First-principles data

At the PET-MAD-S 1.6 (machine-learned potential) level, Bi<sub>4</sub>SeS<sub>3</sub>I<sub>4</sub> [Pm] shows a bulk modulus B of 15 GPa.
According to rev-vdW-DF2, GeSb<sub>2</sub>SeTe<sub>3</sub> [R3m] has an a of 4.227 angstrom, a unit-cell edge length c of 40.38 angstrom, a crystal density of 6.201 g/cc, a mean NN distance of 2.936 angstrom and a mean spacing of neighbouring layers of 13.46 angstrom.
At the BLYP level, RuHfSr<sub>2</sub>O<sub>6</sub> [I4/m] shows a D(E) averaged from about 0.4 eV below to about 0.4 eV above E<sub>F</sub> of 0.291 states/eV per atom, a spin polarisation in the vicinity of the Fermi level of -63.94 % and a maximum atom-resolved spin moment of 1.330 μ_B.
According to PBE, an ultrathin sheet of Pb<sub>3</sub>SnTe<sub>2</sub>Se<sub>2</sub> (remark: doubtful) has a conduction band minimum below the vacuum level of 3.24 eV.
At the PBEsol level, the (100) facet of CdCoAs [P4/nmm] (8.0 Å film) shows a D(E) averaged from about 0.2 eV below to about 0.2 eV above E<sub>F</sub> of 0.593 states/eV per atom and a maximum atom-resolved spin moment of 0.001 μ_B.
At the PBE level, the (110) surface of zinc-blende SiGe [F-43m] (4.0 Å film, hydrogen-capped) shows a z<sub>max</sub> − z<sub>min</sub> of the non-H nuclei in the slab of 1.919 angstrom and a smallest separation between two non-hydrogen atoms of 2.398 angstrom.
At the PBE+D3 level, the (0001) facet of ilmenite-type zinc tin trioxide (9.4 Å film) shows an E<sub>vac</sub> − E<sub>VBM</sub> of 6.78 eV.
According to PBEsol, epsilon-tantalum(III) nitride [P-62m] has a cell volume per atom of 11.2 Å³ per atom. Experiment gives it a volume of 11.34 Å³/atom (diffraction).
At the r2SCAN level, N substituting for O in tetragonal lanthanum orthovanadate [I4<sub>1</sub>/amd] (4.17% N) shows an a of 7.479 angstrom, a unit-cell edge length c of 6.558 angstrom, an average nearest-neighbor distance at the doped site of 1.780 angstrom and a change in average atomic volume of 0.575 %.
According to PBEsol, C substituting for N (site 3 of 8) in GeSi<sub>2</sub>N<sub>4</sub> [Pm] (1 in 16) has an a of 7.753 angstrom, a lattice parameter b of 2.982 angstrom, a unit-cell edge length c of 7.822 angstrom, an average distance from the impurity site to the 3 nearest atoms of 1.830 angstrom and a change in average atomic volume of 1.118 %.
According to PBEsol, a neutral Si vacancy defect (next to 9 Si, 1 Ti, 1 W and 3 Zr) in WTiZrSi<sub>6</sub> [P2] (36-atom cell, from the pure elements) has an energy of formation of 2.66 eV.
According to PBE, a neutral O vacancy defect in GeO<sub>2</sub> (germanium(IV) oxide) [P4<sub>3</sub>2<sub>1</sub>2] (24-atom cell, O-rich) has an energy of formation of 2.86 eV.